1. Fe₃GeN (space group Cmcm, No. 63): DFT-PBEsol near-Fermi-level density of states (DOS, window half-width ≈ 0.2 eV) 0.830 states/eV per atom, spin polarization near the Fermi level -49.31 %, maximum local spin moment 1.634 μB
2. YRuPO (space group P4/nmm), +1% biaxial strain in the (001) plane, other dimensions held: LDA+SOC theoretical band gap Eg 0.00 eV
3. wurtzite GaP (space group P63mc), at 6 GPa: SCAN+rVV10 average volume per atom 18.9 Å³ per atom; vs measured: GaP (F-43m) at ambient pressure: volume = 20.24 Å³/atom (diffraction)
4. B2 ZnY (space group Pm-3m): DFT (r2SCAN) average volume per atom 22.6 Å³ per atom; vs measured: volume = 22.56 Å³/atom (diffraction)
5. Sc₂ZnS (space group Cmcm, No. 63): DFT (r2SCAN) average volume per atom 18.6 Å³ per atom
6. Cs2NiIClBr2 (space group Pm), on the lattice of Cs2PtIClBr2: DFT-PBEsol theoretical minimum vertical band gap 0.622 eV
7. PtPd₃Ni₄ (space group I4/mmm, No. 139), -3% (001) biaxial strain: PBEsol+SOC magnetic moment 0.48 Bohr magnetons per atom
8. Ga₅Al₃Te₃Se₅ (space group P3m1, No. 156), under 2 GPa pressure: MVS average electron effective mass 0.54 mₑ
9. Cs₂FeBrF₆ (space group I4/mmm, No. 139), under uniaxial strain of +1.2% in the [110] direction: LDA+U theoretical band gap Eg 0.75 eV
10. Y₂Al₃InN₆ (space group P1, No. 1): DFT (r2SCAN) median optical transition energy E_med 6.689 eV
11. CaHgSn (space group P6₃/mmc, No. 194): SG4 formation energy from the elements -0.54 eV/atom
12. rutile MgF₂ (space group P4₂/mnm, No. 136), +3% biaxial strain parallel to (110), zero out-of-plane strain: DFT (r2SCAN) total (electronic + ionic) dielectric constant 5.7; vs measured: unstrained MgF2 (P42/mnm): static permittivity = 5.5
13. PtPdNi₂SiGe₃ (space group Pm, No. 6): DFT-PBEsol average volume per atom 14.3 Å³ per atom
14. LaYBi₂ (space group P4/mmm, No. 123): DFT (LDA) near-Fermi-level density of states (DOS, window half-width ≈ 0.2 eV) 0.140 states/eV per atom
15. CsCl-type IrAl: revTPSS average volume per atom 13.4 Å³ per atom
16. NbCoSe2 (space group P-4m2), +1.2% biaxial strain in the (001) plane: HSEsol maximum local spin moment 1.839 μB
17. Pb₄SbAsBr₂ (space group I-4m2, No. 119), +4.5% (001) biaxial strain: PET-OMAD-S (machine-learned potential) energy relative to the unstrained structure 32.95 meV/atom, mean in-plane stress σ∥ (positive = tensile) 3.394 GPa
18. L12 TiCo3 (space group Pm-3m), -1.5% uniaxial strain along [111]: PBEsol+SOC near-Fermi-level density of states (DOS, window half-width ≈ 0.2 eV) 1.329 states/eV per atom, maximum local spin moment 0.195 μB, maximum magnitude of the site-projected orbital moment 0.013 μB
19. Hf₂FeIn (space group P4/mmm, No. 123): DFT-PBEsol near-Fermi-level density of states (DOS, window half-width ≈ 0.2 eV) 0.971 states/eV per atom
20. AuAg (space group I41/amd), started as Fddd: DFT (r2SCAN) near-Fermi-level density of states (DOS, window half-width ≈ 0.2 eV) 0.249 states/eV per atom, average electron speed at the Fermi level 12.60 10⁵ m/s, G_Hill 28.96 GPa, aggregate Young's modulus Y (VRH) 80.78 GPa, C11 151.7 GPa, C12 111.9 GPa
21. Mg₂PSb₃ (space group Cmc2₁, No. 36): DFT (r2SCAN) elastic Debye temperature θD 205.9 K
22. Nb₂CoCuAl₄ (space group R-3m, No. 166): DFT (r2SCAN) mass per unit volume 5.958 g/cc, avg. NN distance rNN 2.509 Å, a 4.405 Å, c lattice constant 20.71 Å, average distance from the Nb site to its 14 nearest neighbors 2.864 Å
23. VTi₂Si₃C₆ (space group P3m1, No. 156): OFR2 average volume per atom 11.5 Å³ per atom
24. TaAlGe (space group Cmcm, No. 63): DFT-PBEsol formation energy from the elements -0.24 eV/atom